Computed values

LuInGa$_2$O$_6$ in P$\bar{3}$m1, lattice fixed to that of ScInGa$_2$O$_6$ | DFT-PBEsol | lowest Γ-point phonon frequency excluding acoustic modes (imaginary reported as negative) 78.00 cm-1 | mean electronic dielectric constant ε$_∞$ 4.269 | long-wavelength index of refraction (isotropic average) 2.066 | n$_e$ − n$_o$ -0.007
NaLaHfSnO$_6$ in I$\bar{4}$, uniaxial strain ε = +0.8% along [110] | DFT-r2SCAN (remark: doubtful) | m$_h$* (harmonic average over directions) 1.863 m₀
zinc-blende beryllium oxide | PBE+D3 (remark: doubtful: it includes the strain energy of another functional's geometry) | relative energy E$_{rel}$ (reference: P42/mnm structure) -32.84 meV per atom
PtRuGeSi in Pm, on the lattice of PtNiGeSi | DFT-PBE | computed E$_{gap}$ 0.00 eV
ZnGe2HfO5 in P3m1 | rev-vdW-DF2 | computed E$_{gap}$ 0.19 eV
Ag5VF8 in C2 | PBE+U | largest local magnetic moment (spin contribution) 1.900 μB
Ir$_4$SiGe in P$\bar{6}$m2 | RPBE | ΔH$_f$ -0.13 eV/atom
HfTiO$_4$ (hafnium titanate) in Pmc2$_1$, (100)-plane biaxial strain: +1.5% | DFT-r2SCAN | m$_h$* (harmonic average over directions) 3.411 m₀ | strain energy per atom 4.053 meV per atom | average in-plane normal stress (+ tensile, − compressive) 2.549 GPa
Na$_3$SI in Pm$\bar{3}$m | DFT-PBE | density 2.508 g cm⁻³ | mean NN distance 2.883 Å | cell parameter a 5.324 Å | average distance from the Na site to its 2 nearest neighbors 2.662 Å
In$_2$O$_3$ (indium oxide) in Fdd2 | DFT-r2SCAN | m$_h$* (harmonic average over directions) 1.151 m₀
ScZn$_3$B in Pm$\bar{3}$m | SCAN | D(E) averaged from about 0.2 eV below to about 0.2 eV above E$_F$ 0.571 states/eV per atom
Sc$_2$BN$_3$ in Immm | PET-OMat-S (machine-learned potential) | lowest Γ-point phonon frequency excluding acoustic modes (imaginary reported as negative) -576.9 cm-1
In$_8$PAs$_7$ in R3, uniaxial strain ε = -0.75% along [1$\bar{1}$00] | DFT-PBE | volume 26.6 Å^3/atom
MgSnN$_2$ (magnesium tin nitride) in P3m1 | DFT-PBE | volume 14.5 Å^3/atom
ScAgTe$_2$ in R3m | mBJ | computed E$_{gap}$ 0.68 eV
InBNAs in P$\bar{6}$m2 | PET-MAD-S 1.6+D3(BJ) (machine-learned potential) | ΔH$_f$ 0.35 eV/atom
Si$_2$GeSn in P3m1, (0001)-plane biaxial strain: +3% | DFT-PBE | strain energy per atom 19.30 meV per atom | average in-plane normal stress (+ tensile, − compressive) 3.957 GPa
alpha-sodium azide | HSE06@PBE | computed smallest valence-to-conduction band gap at the same k-point 5.658 eV
InAl7P5As3 in Cm, on the lattice of InGa7P5As3 | DFT-PBE | m$_h$* (harmonic average over directions) 0.299 m₀
Mo$_2$S$_3$Se in P2$_1$/m | PBE+D3(BJ) | ΔE vs. Pmm2 order -0.314 meV per atom
Eu$_3$FeC$_3$ in P6$_3$/m | PBE+U | cell parameter a 7.785 Å | lattice constant c 5.266 Å
CsRbPtI$_6$ in F$\bar{4}$3m, (111)-plane biaxial strain: -1.6% | DFT-PBEsol | computed E$_{gap}$ 0.22 eV
δ-tungsten mononitride, [11$\bar{2}$0], [0001] shear strain component = +1.8% | DFT-PBE | D(E) averaged from about 0.2 eV below to about 0.2 eV above E$_F$ 0.517 states/eV per atom | average band velocity magnitude at E$_F$ 6.989 10⁵ m/s | strain energy per atom 1.040 meV per atom | σ$_{shear}$ 1.847 GPa
YAlO$_3$ (yttrium orthoaluminate) in I4/mcm | DFT (LDA) | ΔH$_f$ -3.69 eV/atom; vs measured: YAlO3 (perovskite, Pnma): formation enthalpy = -1813.4 kJ/mol, or -3.7589 eV/atom (298 K)
TaIrCo$_2$ in P4/mmm | DFT-r2SCAN | D(E) averaged from about 0.2 eV below to about 0.2 eV above E$_F$ 0.627 states/eV per atom | average band velocity magnitude at E$_F$ 3.462 10⁵ m/s
TiNiSi in P-62m | SevenNet-0 (machine-learned potential) | elastic constant C$_{44}$ 59.78 GPa
Cd$_4$HgS$_5$ in I$\bar{4}$m2, [100], [001] shear strain component = +4.5% | PBE+D3(BJ) | computed smallest valence-to-conduction band gap at the same k-point 0.578 eV
LaRhAs in I4$_1$md, uniaxial strain ε = +3% along [110] | DFT-r2SCAN | cell parameter a 4.250 Å | lattice constant c 14.79 Å | density 7.877 g cm⁻³ | mean NN distance 2.697 Å | d$_{min}$(La–first shell) 3.177 Å | longest La–neighbour distance in the first coordination sphere 3.319 Å; vs measured: unstrained LaRhAs (I41md): a = 4.187, c = 14.95 Å (diffraction)
alpha-quartz SiO2 in P3221 | WC | computed E$_{gap}$ 5.74 eV; vs measured: band gap = 9.0 eV (quartz, approximate)
BN (boron nitride) in Fmm2, ε = +2% along [010], all other strain components zero | HSE06@PBE | computed smallest valence-to-conduction band gap at the same k-point 5.925 eV; vs measured: BN (hexagonal (layered), P63/mmc): smallest direct gap = 6.42 eV (film, 300 K, photocurrent excitation spectroscopy)
SnPbS$_2$ in P4/mmm | HSEsol (remark: doubtful: the step to a band edge, which was taken from another method's bands, may not hold here) | computed E$_{gap}$ 0.00 eV; vs measured: SnPbS2 (Pnma): optical gap = 1.05 eV
Mn2AlP2 in Cmmm | DFT-PBEsol | D(E) averaged from about 0.2 eV below to about 0.2 eV above E$_F$ 0.757 states/eV per atom | spin polarisation near the Fermi level -2.78 % | largest local magnetic moment (spin contribution) 1.900 μB